* cubic BaTiO3 (space group Pm-3m): HSE calculated smallest direct gap 3.33 eV, D_calc 6.16 g/cc, energy relative to competing phases 12 meV per atom [expt.: band gap = 3.41 eV (thermal gap from high-temperature equilibrium conductivity (above 600 C), conductivity minimum vs PO2), density = 6 g/cm³ (cubic perovskite, approximate)]
* ScOCl (space group R-3m): HSE calculated smallest direct gap 5.96 eV
* K3Ag3As2 (space group R-3m): HSE calculated smallest direct gap 1.71 eV
* ThTaN3 (space group R3c): HSE calculated smallest direct gap 3.05 eV, calculated fundamental gap including spin–orbit effects 2.75 eV
* Ca3H2O4 (space group R-3m): HSE calculated smallest direct gap 5.94 eV
* Hf3F11 (space group C2): r²SCAN calculated smallest direct gap 1.09 eV
* I6K2Pt (space group Fm-3m): HSE calculated smallest direct gap 0.99 eV [expt.: I6K2Pt (P4/mnc): band gap = 1.36 eV (powder)]
* YAlO3 (space group Pnma): HSE calculated smallest direct gap 7.36 eV
* CsScTi2O6 (space group Imm2): HSE calculated smallest direct gap 4.51 eV
* BrLaN2Th (space group P2/m): HSE calculated smallest direct gap 2.50 eV
* orthorhombic Ca2Si (space group Pnma): HSE calculated smallest direct gap 0.71 eV [expt.: band gap = 0.9 eV (298 K, from conductivity slope or optical absorption edge, not stated which)]
* HOSc (space group I4_1md): r²SCAN calculated smallest direct gap 4.07 eV
* AlNaSe2 (space group I4/mcm): HSE06+D3 calculated smallest direct gap 3.89 eV, D_calc 4.06 g/cc, energy relative to competing phases 6 meV per atom
* LaNaPb2Se4 (space group I4/mmm): HSE calculated smallest direct gap 1.36 eV, calculated fundamental gap including spin–orbit effects 0.59 eV, D_calc 6.43 g/cc, energy relative to competing phases 0 meV per atom
* AgBSe2 (space group I-42d): HSE calculated smallest direct gap 2.56 eV
* Cd3O2S (space group Cmcm): HSE calculated smallest direct gap 1.65 eV, D_calc 6.15 g/cc